In2Zn2CdO6 [R3m, no. 160] by HSE06 hybrid DFT -> calculated smallest direct gap 2.066 eV
Cu4As [I4/m, no. 87], +1.2% uniaxial deformation along [110] by GGA-PBEsol (remark: without LO-TO splitting) -> highest zone-center phonon frequency 209 cm⁻¹
WPbRaO6 [P312, no. 149] by DFT-LDA (remark: doubtful: it includes the strain energy of another functional's geometry) -> formation energy -2.25 eV per atom
Al2InScN4 [P2/m, no. 10] by GGA-PBEsol -> volume 10.1 Å³ per atom
V2BaF6 [P-31m, no. 162] by SevenNet-l3i5 (machine-learned potential) (remark: not the ground state) -> volume 17.3 Å³ per atom
Hf2SrBa3SeS7 [P1, no. 1] by MACE-MPA-0 (machine-learned potential) -> formation energy -1.83 eV per atom
Ti5TaC4Si2 [P3m1, no. 156] by r2SCAN meta-GGA -> lattice constant a 3.073 Å, lattice constant c 17.75 Å, density 5.997 g/cm³, mean distance to the nearest neighbour 2.216 Å
RhNaRb2F6 [Fm-3m, no. 225] by r2SCAN meta-GGA (remark: without LO-TO splitting) -> highest zone-center phonon frequency 547 cm⁻¹
NiPt2Co [P2/m, no. 10], +2.4% (001) biaxial strain by r²SCAN+SOC -> net magnetic moment 0.84 μB per atom
In2Mg2I3BrCl2 [Fmmm, no. 69] by GGA-PBEsol -> hole mass (harmonic mean over directions) 0.451 m_e, shear modulus (Hill average) 15.53 GPa, Young's modulus (Hill average) 39.42 GPa, highest zone-centre vibration of the computed cell 362.5 cm⁻¹, Poisson's ratio (Hill average) 0.269, longitudinal speed of sound in a polycrystal 3.343 km/s
ZrKF5 [Immm, no. 71] by GGA-PBEsol -> volume 20.2 Å³ per atom [experiment: ZrKF5 (P-1): volume = 13.64 Å³/atom (293 K, diffraction)]
Ta3Pd2Zn [P4mm] by MACE-MPA-0 (machine-learned potential) (remark: without LO-TO splitting) -> highest zone-center phonon frequency 192 cm⁻¹
SnCoMn2 [F-43m, no. 216], +2% (111) biaxial strain by MACE-MPA-0 (machine-learned potential) -> energy relative to the unstrained cell 9.506 meV/atom, mean in-plane stress, positive in tension 5.311 GPa
AuNiAg4 [P4/mmm, no. 123], lattice parameters set to Rh4NiAu values by HSE06 hybrid DFT (remark: without LO-TO splitting) -> highest zone-center phonon frequency 291 cm⁻¹
Zr4Se3S [I4mm, no. 107] by GFN1-xTB (tight binding) (remark: doubtful: it relaxed to a cell whose proportions differ from the given one's by over 8%) -> density of states within about 0.4 eV of the Fermi level 3.696 states/eV per atom, highest zone-centre vibration of the computed cell 180.3 cm⁻¹
AgRhPbS4 [Imma] by TASK -> calculated band gap 0.49 eV